First-principles data

Nb1 O4 Si1 in I-4m2, tetragonal; DFT (LDA); cell volume per atom: 11 Å3/atom
Hf1 Se1 Te1 in P3m1, trigonal; rev-vdW-DF2; average DOS within approximately ±0.2 eV of the Fermi level: 0.124 states/eV per atom; VRH shear modulus G: 22.15 GPa; Young's modulus E in the Hill approximation: 54.27 GPa; stiffness matrix element C11: 98.31 GPa; stiffness matrix element C12: 21.05 GPa; stiffness matrix element C13: 11.49 GPa
half-Heusler ErPtBi; DFT-r2SCAN; average DOS within approximately ±0.2 eV of the Fermi level: 0.895 states/eV per atom; average v_F: 1.219 10⁵ m/s; spin polarization ratio near the Fermi energy: -83.19 %; maximum spin magnetic moment on a single atom: 2.828 μ_B
Cl6 Cs2 In1 Li1 in P4/mmm, tetragonal; DFT-PBE; computed energy band gap: 1.0 eV
Al2 Ge1 Si1 Y2 in Amm2, orthorhombic, at p = 8 GPa; PET-OMAD-S (machine-learned potential); cell volume per atom: 18 Å3/atom
ordered GaSe0.5S0.5 in R3m, rhombohedral; PET-OMAD-S+D3(BJ) (machine-learned potential); heat of formation: -0.6 eV per atom
V6SnGe in P-6m2; PET-OMAD-S (machine-learned potential); heat of formation: -0.1 eV per atom
Br3 Cl3 Cs2 Cu2 in Cm, monoclinic, under uniaxial strain of +0.8% in the [010] direction; DFT-PBEsol; longest Cl bond length in the first coordination shell: 2.513 Å
As2 Cr1 K1 S7 in C2, monoclinic, (001) biaxial strain, ε = +2.4%; DFT-PBE; net magnetic moment μ: 0.3 μ_B/atom
F6 K1 Mg2 Rb1 in P4/mmm, tetragonal; SevenNet-l3i5 (machine-learned potential); incompressibility: 65 GPa
ordered Ta1.5Nb0.5O5 in Pm, monoclinic, (001) biaxial strain, ε = +0.8%; DFT (LDA); electron effective mass: 0.58 m_0
Cu3 Ni3 Sn2 in R-3m, rhombohedral; DFT-PBE; lowest optical-branch frequency at the BZ center (negative for an imaginary mode): 41.09 cm-1
Ca4 O6 Zr1 in R-3c, rhombohedral; SevenNet-l3i5 (machine-learned potential); incompressibility: 86 GPa
Ga1 N2 Y1 in P3m1, trigonal; DFT-r2SCAN; lowest optical-branch frequency at the BZ center (negative for an imaginary mode): 126.5 cm-1
wurtzite CdS, (11-20) biaxial strain, ε_∥ = +2.4%, ε_⊥ = 0; WC; computed lowest direct band-gap energy E_dir: 0.892 eV [experimental value: unstrained CdS (hexagonal, P63mc): band gap 2.42 eV]
Ag5 Al1 Sc2 in R-3m, rhombohedral, under uniaxial strain of -3% in the [11-20] direction, other dimensions fixed; DFT-PBE; mean distance to the closest neighbouring atom: 2.797 Å; d_min(Sc–first shell): 2.793 Å; longest Sc bond length in the first coordination shell: 3.339 Å
Fe1 Mn1 Ni5 Ru1 in Pmm2, orthorhombic; DFT-PBEsol; average DOS within approximately ±0.2 eV of the Fermi level: 1.065 states/eV per atom; spin polarization ratio near the Fermi energy: 2.76 %; maximum spin magnetic moment on a single atom: 2.732 μ_B
rocksalt BiSe, at p = 3 GPa; DFT-PBE; average DOS within approximately ±0.2 eV of the Fermi level: 0.724 states/eV per atom; average v_F: 9.889 10⁵ m/s
MoCl in R-3m; r2SCAN+rVV10; cell volume per atom: 17 Å3/atom
B2 TiCu in Pm-3m, cubic, keeping the TiRu lattice; r2SCAN+rVV10; average DOS within approximately ±0.2 eV of the Fermi level: 0.549 states/eV per atom; average v_F: 3.988 10⁵ m/s; spin polarization ratio near the Fermi energy: -11.85 %; maximum spin magnetic moment on a single atom: 0.660 μ_B
C1 Si4 in C2/m, monoclinic; DFT-PBEsol; cell volume per atom: 16 Å3/atom
NiCuSn2 in P-6m2; PET-OMat-S (machine-learned potential); cell volume per atom: 18 Å3/atom
Ge2 S5 Sb1 Sc1 in P3m1, trigonal; rVV10; heat of formation: -0.8 eV per atom
ordered Si0.25Ge0.75S2 in C2, monoclinic; LAK; hole effective mass (harmonic mean over directions): 0.927 m_0
Al1 Ir3 in Pm-3m, cubic, keeping the Ir3In lattice; AM05; computed energy band gap: 0.0 eV
Ir1 Ni3 Si8 in Cmmm, orthorhombic; SCAN; average DOS within approximately ±0.4 eV of the Fermi level: 0.232 states/eV per atom
rocksalt PbTe in Fm-3m, cubic, under uniaxial strain of +0.75% in the [111] direction; CHGNet 0.3.0 (machine-learned potential); elastic strain energy: 0.080 meV/atom; uniaxial stress (tension positive): 0.097 GPa
Se in P3121, trigonal; DFT (LDA); computed lowest direct band-gap energy E_dir: 0.245 eV [experimental value: smallest direct gap 1.95 eV (at an unstated temperature)]
B1 Co1 Hf1 in P-62m, hexagonal; DFT-r2SCAN (remark: doubtful: it includes the strain energy of another functional's geometry); heat of formation: -0.6 eV per atom
Ge1 Sb2 Te4 in I-4m2, tetragonal, at p = 4 GPa; DFT (LDA); lattice constant a: 5.852 Å; c-axis lattice parameter: 11.46 Å; density ρ: 6.995 g/cm3; mean distance to the closest neighbouring atom: 2.872 Å; mean first-shell distance at the Te site: 2.925 Å [experimental value: Ge1 Sb2 Te4 (stable, layered, R-3m) at ambient pressure: density 6.467 g/cm³ (calculated from lattice parameters)]
Ge8 Mo2 Ni1 Ti1 in Pm, monoclinic; DFT-PBE; d_min(Ti–first shell): 2.617 Å; longest Ti bond length in the first coordination shell: 2.755 Å
Ca2 Cd1 S4 Zn1 in P4/mmm, tetragonal; DFT-PBE; stiffness matrix element C44: 29.95 GPa; ν_VRH: 0.263; longitudinal sound speed in the polycrystalline material: 5.433 km/s; polycrystalline transverse sound velocity: 3.080 km/s; Debye temperature Θ_D from the average sound velocity: 367.6 K